DFT results

Within r2SCAN meta-GGA, In3Al2Sb5 [Imm2] is found to have an atomic volume of 32.8 Å^3/atom.
monoclinic In4 N2 P1 Sb1 [Cm] (+1% (001) biaxial strain) was studied in DFT (PBEsol), where its atomic volume equals 22.0 Å^3/atom.
Within DFT (PBE), monoclinic Ge1 Sb4 Sn1 Te8 [C2/m] (-1.6% (100) biaxial strain) is found to have an atomic volume of 30.6 Å^3/atom.
Within DFT (PBEsol), rhombohedral Ni1 Pd1 [R-3m] is found to have an atomic volume of 12.7 Å^3/atom.
Within DFT (PBEsol), rhombohedral Co1 O2 Pt1 [R-3m] is found to have an atomic volume of 10.1 Å^3/atom.
As measured, unstrained CaFCl (P4/nmm) has a volume of 17.23 Å³/atom (diffraction). Within r²SCAN+D3(BJ), CaFCl [P4/nmm] (+1.5% biaxial strain in the (001) plane) is found to have an atomic volume of 17.0 Å^3/atom.
Within PET-OMAD-S+D3(BJ) (machine-learned potential), trigonal Mo1 S1 Te1 [P-3m1] (+3% (0001) biaxial strain) is found to have an atomic volume of 20.2 Å^3/atom.
Within DFT (PBEsol), orthorhombic Al2 B2 Mo1 [Imm2] is found to have an atomic volume of 12.4 Å^3/atom.
In experiments on unstrained Ba3PbO (Pm-3m), the volume is 32.54 Å³/atom (diffraction). Within DFT (PBEsol), inverse perovskite Ba3PbO (-0.8% (001) biaxial strain) is found to have an atomic volume of 31.8 Å^3/atom.
Experiment gives unstrained MgO (Fm-3m) a volume of 9.34 Å³/atom (diffraction). MgO [Pm-3n] (-1% biaxial strain in the (001) plane) was studied in rigid-ion Morse (force field), where its atomic volume equals 14.8 Å^3/atom.
orthorhombic Ir5 Ru3 [Amm2] (-1.2% (001) biaxial strain) was studied in PET-OMat-S (machine-learned potential), where its atomic volume equals 14.0 Å^3/atom.
Within GFN1-xTB (tight binding), trigonal S1 Se1 W1 [P-3m1] is found to have an atomic volume of 17.9 Å^3/atom.
trigonal Pt1 S2 Se2 Sn1 [P3m1] was studied in PBE+D3(BJ), where its atomic volume equals 21.9 Å^3/atom.
tetragonal Ga1 In1 Se1 Te1 [P4_2/mcm] was studied in MACE-MPA-0 (machine-learned potential), where its atomic volume equals 29.6 Å^3/atom.
monoclinic N4 Nb1 Ti2 V1 [C2/m] was studied in PET-MAD-S 1.6 (machine-learned potential), where its atomic volume equals 9.6 Å^3/atom.
trigonal Be1 Mg1 O2 [P3m1] was studied in DFT-LDA, where its atomic volume equals 9.2 Å^3/atom.
Hf3ZrN4 [R-3m] (+1% biaxial strain in the (10-10) plane) was studied in DFT (PBE), where its atomic volume equals 11.9 Å^3/atom.
Within DFT (PBE), orthorhombic Al4 As1 P2 Sb1 [Pmm2] is found to have an atomic volume of 23.7 Å^3/atom.
Within DFT (PBE), Pb3ZrTi2O9 [P4mm] is found to have an atomic volume of 14.4 Å^3/atom.
hexagonal Co3 Ge1 Hf3 Si2 [P-6] was studied in r2SCAN meta-GGA, where its atomic volume equals 14.4 Å^3/atom.
Within DFT (PBEsol), rhombohedral C5 Nb4 V1 [R-3m] (under 6 GPa) is found to have an atomic volume of 10.4 Å^3/atom.
orthorhombic ordered PdGe0.5Si0.5 [Pmn2_1] was studied in PET-OMAD-S (machine-learned potential), where its atomic volume equals 15.2 Å^3/atom.
Within r2SCAN meta-GGA, orthorhombic Hf1 N4 Ti2 Zr1 [Pmmm] (+1.6% (010) biaxial strain) is found to have an atomic volume of 11.1 Å^3/atom.
TiTa4VC4 [C2/m] (-1% biaxial strain in the (001) plane) was studied in PET-OMat-S (machine-learned potential), where its atomic volume equals 12.1 Å^3/atom.